GaAlNP (P3m1); PBEsol (remark: without LO-TO splitting); highest optical phonon frequency at Γ 543 cm^-1
C11b molybdenum digermanide, -1% biaxial strain in the (001) plane; PBEsol (remark: without LO-TO splitting); highest optical phonon frequency at Γ 268 cm^-1
In2O2Te (I4/mmm); SevenNet-l3i5 (machine-learned potential) (remark: without LO-TO splitting); highest optical phonon frequency at Γ 470 cm^-1
3R-molybdenum diselenide, +0.75% biaxial strain in the (0001) plane; GFN1-xTB (tight binding) (remark: doubtful: it relaxed to a cell whose proportions differ from the given one's by over 8%; without LO-TO splitting); highest optical phonon frequency at Γ 287 cm^-1 [measured: MoSe2 (2H, P63/mmc): highest zone-centre phonon 353 cm⁻¹ (few layers, film, 2 layers, 300 K, confocal Raman)]
wurtzite SiGe; LDA (remark: without LO-TO splitting); highest optical phonon frequency at Γ 413 cm^-1 [measured: Si0.5Ge0.5 (diamond-type random alloy, Fd-3m): highest zone-centre phonon 490 cm⁻¹ (film, 300 K, Raman scattering)]
PbGe3 (P63mc); PET-MAD-S 1.6 (machine-learned potential) (remark: without LO-TO splitting); highest optical phonon frequency at Γ 254 cm^-1
C (Fmmm), +2% uniaxial strain along [100], other dimensions held; rev-vdW-DF2 (remark: without LO-TO splitting); highest optical phonon frequency at Γ 1519 cm^-1 [measured: C (Fmmm): highest zone-centre phonon 1584 cm⁻¹ (nanostructure, Raman)]
Y6InAlN8 (P-42m); PET-OMAD-S (machine-learned potential) (remark: without LO-TO splitting); highest optical phonon frequency at Γ 603 cm^-1